Computed values

[HSE06] rock-salt CoO (Fm-3m): spin magnetic moment of Co = 2.61 μB; vs lab value: ordered moment 3.8 μB (rock salt, for Co)
[AM05] Cs2HfF6 (P-3m1): average volume per atom = 20.6 Å³ per atom; vs lab value: volume 19.65 Å³/atom (diffraction)
[optB88-vdW] NiWO4 (P2/c) (remark: in its own antiferromagnetic order): magnetic moment = 0.00 Bohr magnetons per atom
[r2SCAN+rVV10] Pb5Ge3O11 (P3): calculated smallest valence-to-conduction band separation at the same k-point = 2.69 eV; vs lab value: band gap 3.2 eV (single crystal, approximate)
[revPBE] SrO2 (I4/mmm): average volume per atom = 15.1 Å³ per atom; vs lab value: volume 13.76 Å³/atom (diffraction)
[vdW-DF3-opt2] K3Cr2P3S12 (P21/c) (remark: it relaxed far from the starting structure): a-axis lattice constant = 9.644 angstrom, unit-cell parameter b = 11.840 angstrom, length of lattice vector c = 19.296 angstrom, lattice parameter β = 113.68 °
[AM05] luberoite (Pt5Se4): a-axis lattice constant = 6.548 angstrom, unit-cell parameter b = 4.637 angstrom, length of lattice vector c = 11.080 angstrom, lattice parameter β = 101.30 °; vs lab value: a = 6.577, b = 4.61, c = 11.122 Å (X-ray diffraction, on the paper's own axes)
[r²SCAN] D88 Zr5Si3: average volume per atom = 19.3 Å³ per atom; vs lab value: volume 18.71 Å³/atom (diffraction)
[r2SCAN+U, Reuss's bound, as under hydrostatic pressure] BaFeSi4O10 (P4/ncc): K0 = 83 GPa; vs lab value: bulk modulus 62 GPa (gillespite I (tetragonal), single crystal, isothermal, static compression)
[r²SCAN] La5Si3 (I4/mcm): ΔHf = -0.68 eV per atom
[MS2] Cr2GaC (P63/mmc): a-axis lattice constant = 2.951 angstrom, length of lattice vector c = 12.455 angstrom; vs lab value: a = 2.88, c = 12.61 Å
[LAK] Pd (Fm-3m): a-axis lattice constant = 4.025 angstrom; vs lab value: a = 3.88 Å